D023 zirconium trialuminide (at a pressure of 2 GPa) was studied in r2SCAN, where its cell parameter a equals 3.976 Å, its c lattice constant equals 17.11 Å, its mass density equals 4.229 g/cm3, its mean nearest-neighbour distance equals 2.812 Å, its minimum first-shell coordination distance d_min of Al equals 2.811 Å and its longest center-to-vertex distance in the Al coordination polyhedron equals 2.998 Å. Measurements on ZrAl3 (tetragonal, I4/mmm) at ambient pressure find a density of 4.1 g/cm³. Measurements on ZrAl3 (tetragonal, I4/mmm) at ambient pressure find a = 4.01, c = 17.32 Å.

Within HSE06@PBE, ordered In₀.₅Ga₁.₅O₃ [R3] is found to have a calculated minimum direct band gap of 3.499 eV. When In0.5Ga1.5O3 (alloy, monoclinic beta-Ga2O3 type (dominant), C2/m) is measured, the band gap is 4.55 eV (film).

Hf2S [P63/mmc] (+1% biaxial strain in the (11-20) plane) was studied in PBE, where its mean density of states in a window of roughly ±0.2 eV centred on EF equals 0.470 states/eV per atom, its ΔE vs. the undeformed cell equals 2.863 meV per atom and its average in-plane normal stress (+ tensile, − compressive) equals 2.470 GPa.

GeSiC2 [P-6m2] (+0.5% uniaxial strain along [0001]) was studied in PET-OMAD-S+D3(BJ) (machine-learned potential), where its volume per atom equals 14.2 Å3/atom.